Formula & Space group & Case & Functional & Calculated energy gap [eV] & measured \\
\hline
monoclinic Cu2S3Si & - & +3% (001) biaxial strain & HSE06 hybrid DFT & 2.45 & unstrained Cu2S3Si (Cc): band gap = 2.56 eV (powder) \\
intermetallic Mn4FePtNi4 & P4mm & +0.8% (001) biaxial strain & AM05 & 0.00 & - \\
Ga4Y3N7 & R3m & - & DFT (PBEsol) & 1.26 & - \\
potassium magnesium copper sulfide KMgCuS2 & P2/c & - & HSE06 hybrid DFT & 3.63 & - \\
Mg2S2SeZn & C2 & - & DFT (PBEsol) & 1.53 & - \\
GeSc2Se4 & - & sheet & HSE12s & 0.45 & - \\
ruthenium nickel aluminum silicide Ru2Ni3Al3Si2 & Amm2 & +1% (001) biaxial strain & HISS & 0.00 & - \\
magnesium silicide Mg2Si & Pnma & under uniaxial strain of -1.6% in the [001] direction & HSE06 hybrid DFT & 0.00 & unstrained Mg2Si (Fm-3m): band gap = 0.8 eV (approximate value) \\